crystal	symmetry	system	functional	remark	result	lab value
α-AlLiO₂	R3̄m	+1% biaxial strain in the (0001) plane	PBEsol	-	lattice parameter a 2.831 angstrom; lattice constant c 14.15 angstrom; density ρ 3.342 g cm⁻³; avg. NN distance rNN 1.973 angstrom; shortest center-to-vertex distance in the Li coordination polyhedron 2.115 angstrom; longest Li bond length in the first coordination shell 2.115 angstrom	unstrained AlLiO2 (R-3m): a = 2.799, c = 14.18 Å; unstrained AlLiO2 (α, R-3m): density 3.401 g/cm³
chalcopyrite InCuS₂	-	-	mBJ	-	calculated E_gap 0.69 eV	band gap 1.53 eV (chalcopyrite)
Cu₇InO₄	C2/m	-3% biaxial strain in the (001) plane, other dimensions held	HSE06+D3(BJ)	-	calculated Eg^dir 1.024 eV	-
TiSi₂O₆	C222	+1% biaxial strain in the (001) plane	rigid-ion Morse (force field)	-	cell volume per atom 15.6 Å^3/atom	-
WMo3Se8	Pmm2	+1.5% biaxial strain in the (010) plane	rev-vdW-DF2	-	calculated Eg^dir 1.177 eV	-
WCrSe4	P-6m2	-	PBE	-	electron effective mass 1.43 m₀	-
MoAl2	I41/amd	at 4 GPa	EAM (force field)	doubtful: it relaxed to a cell whose proportions differ from the given one's by over 8%	cell volume per atom 16.3 Å^3/atom	-
Zn₃CdO₄	Cm	+2.4% biaxial strain in the (001) plane	PBEsol	-	strain-induced change in total energy 5.493 meV per atom; mean in-plane normal stress in the tension-positive convention 3.212 GPa	-
PbSi₂Ge₃	Cm	on the lattice of SnSi2Ge3	PBEsol	-	calculated E_gap 0.00 eV	-
SnGe	P6₃mc	-	PET-MAD-S 1.6 (machine-learned potential)	-	cell volume per atom 29.1 Å^3/atom	-
WAs₂	I4/mmm	-	PET-OMAD-S (machine-learned potential)	-	cell volume per atom 18.3 Å^3/atom	-
Sn₂ZnPt	P3̄m1	-	optB88-vdW	-	cell volume per atom 21.9 Å^3/atom	-